Formula	Symmetry	Case	Theory	Remark	Result	experiment
tetragonal Mg<sub>3</sub>ZnTe<sub>4</sub>	I-42m	temperature: 300	Boltzmann equation in r2SCAN	-	mean lattice thermal conductivity in r2SCAN at 300 K 12.1 W/(m K); lattice thermal conductivity in its worst direction at 300 K by the Boltzmann equation in r2SCAN 12.04 W/(m K); ratio of the best direction's lattice thermal conductivity to the worst's at 300 K by the Boltzmann equation in r2SCAN 1.01; mean width of the phonons, as a share of their frequency, at 300 K by the Boltzmann equation in r2SCAN 0.92 %; share of the lattice thermal conductivity that is tunnelling between modes at 300 K by the Boltzmann equation in r2SCAN 0.73 %	-
Sc3Se2S2	C2/m	(001) surface	r2SCAN+rVV10	-	work function 4.05 eV	-
Fe5Al3	Im-3m	-	r²SCAN	-	magnetic moment 1.50 μB/atom	-
AgCuAl2Te4	I-4	-	an optimally tuned hybrid (PBE-based, with a spin-orbit correction)	-	calculated excess of the least direct gap over the band gap, by the optimally tuned hybrid 0.00 eV	-
(010) orthorhombic Mg<sub>3</sub>CdSe<sub>4</sub> surface	Pmn2<sub>1</sub>	-	r2SCAN+rVV10	-	ionization potential 6.45 eV	-
orthorhombic AgAlO<sub>2</sub>	Pna2<sub>1</sub>	-	Boltzmann equation in the hybrid HSE06	-	share of the lattice thermal conductivity that is tunnelling between modes at 300 K by the Boltzmann equation in HSE06 22.47 %; ratio of the best direction's lattice thermal conductivity to the worst's at 300 K by the Boltzmann equation in HSE06 1.19; lattice thermal conductivity in its worst direction at 300 K by the Boltzmann equation in HSE06 1.97 W/(m K); mean width of the phonons, as a share of their frequency, at 300 K by the Boltzmann equation in HSE06 4.78 %; mean lattice thermal conductivity in HSE06 at 300 K 2.2 W/(m K)	-
CsTeSe3	P21/c	(10-2) surface	r2SCAN+rVV10	-	surface energy 0.24 J/m2	-
orthorhombic Sc<sub>2</sub>CoP	Amm2	-	G0W0 from r2SCAN	-	lifetime of electrons at 2 eV by G0W0 4.8 fs; inelastic mean free path of electrons at 2 eV by G0W0 1.1 nm; inelastic mean free path of electrons at 5 eV by G0W0 0.3 nm; lifetime of holes at 2 eV by G0W0 3.3 fs; inelastic mean free path of holes at 2 eV by G0W0 0.4 nm	-
Pb2PtO4	Pbam	-	r2SCAN, on the structure from r2SCANh	-	electronic permittivity in r2SCAN 6.46	-
L12 TiPt3	Pm-3m	-	r²SCAN	-	spin polarisation of the current, negative for the minority spin 0.00 %; lowest plasma frequency of any direction 2.46 eV; highest plasma frequency of any direction 2.46 eV; resistivity times mean free path 36.5 10⁻¹⁶ Ω m²; resistivity times mean free path, along the best axis 36.5 10⁻¹⁶ Ω m²; resistivity times mean free path, along the worst axis 36.5 10⁻¹⁶ Ω m²	-
BaTiSi3O9	P-6c2	(10-11) surface	r²SCAN	perhaps lowered by a distortion	surface energy 1.33 J/m2	-
rhombohedral SrBi<sub>2</sub>Te<sub>4</sub>	R-3m	-	r²SCAN	-	density 6.51 g/cm³; energy above competing phases 38 meV/atom; cohesive energy 2.94 eV/atom	-
half-Heusler LiZnAs	F-43m	-	a learned potential, Reuss's bound at 300 K, on a structure that the potential relaxed and DFT didn't	-	Reuss bulk modulus at 300 K by a learned potential 58.8 GPa	-
tetragonal VPd	P4/mmm	-	r²SCAN	-	volume 14.5 Å³/atom	-
(041) orthorhombic SrAg<sub>4</sub>Si<sub>2</sub> surface	Cmmm	-	r²SCAN	-	surface energy 0.86 J/m2	-
monoclinic Bi<sub>2</sub>ScSe<sub>4</sub>Cl	C2/m	-	r2SCAN+rVV10	-	shear modulus 21 GPa; Young's modulus 53 GPa	-
hexagonal BaCa<sub>2</sub>Y<sub>6</sub>O<sub>12</sub>	P-6	-	HSE06	-	lattice thermal conductivity along a at 300 K by the Boltzmann equation in HSE06 2.02 W/(m K); lattice thermal conductivity along b at 300 K by the Boltzmann equation in HSE06 2.02 W/(m K); lattice thermal conductivity along c at 300 K by the Boltzmann equation in HSE06 5.01 W/(m K); free path beyond which half of the heat is carried at 300 K by the Boltzmann equation in HSE06 10.9 nm; mean lattice thermal conductivity with one isotope of each element at 300 K by the Boltzmann equation in HSE06 3.02 W/(m K); share of the heat-carrying phonons' scattering that is by four-phonon collisions at 300 K by the Boltzmann equation in HSE06 7.6 %	-
(10-10) hexagonal Cs<sub>6</sub>PbSe<sub>4</sub> surface	P6<sub>3</sub>mc	-	r2SCAN+rVV10	-	ionization potential 2.22 eV	-
hexagonal ZrMoN<sub>2</sub>	P6<sub>3</sub>/mmc	temperature: 300	HSE06	-	share of the heat-carrying phonons' scattering that is by four-phonon collisions at 300 K by the Boltzmann equation in HSE06 6.1 %; free path beyond which half of the heat is carried at 300 K by the Boltzmann equation in HSE06 48.4 nm	-
cubic NaSr<sub>4</sub>B<sub>3</sub>N<sub>6</sub>	Im-3m	-	Boltzmann equation in r2SCAN	-	share of the lattice thermal conductivity that is tunnelling between modes at 300 K by the Boltzmann equation in r2SCAN 7.81 %; ratio of the best direction's lattice thermal conductivity to the worst's at 300 K by the Boltzmann equation in r2SCAN 1.00; lattice thermal conductivity in its worst direction at 300 K by the Boltzmann equation in r2SCAN 3.87 W/(m K); mean width of the phonons, as a share of their frequency, in r2SCAN at 300 K 3.5 %; mean lattice thermal conductivity in r2SCAN at 300 K 3.87 W/(m K)	-
orthorhombic ZrAl<sub>2</sub>	Cmmm	-	r²SCAN	-	formation energy -0.55 eV/atom	ZrAl2 (C14 Laves, MgZn2 type (hP12), P63/mmc): formation enthalpy = -168.9 kJ/mol (298 K, solution calorimetry in liquid Al)
(130) orthorhombic Cu<sub>3</sub>TaTe<sub>2</sub>Se<sub>2</sub> surface	Cmm2	-	r²SCAN	-	surface energy 0.57 J/m2	-
monoclinic SmMoO<sub>4</sub>Cl	C2/m	-	r²SCAN	4f moments left out	magnetic moment 0.00 μB/atom	-
(10-12) trigonal Y<sub>2</sub>ScN<sub>3</sub> surface	P-3m1	-	r²SCAN	-	ionization potential 3.36 eV	-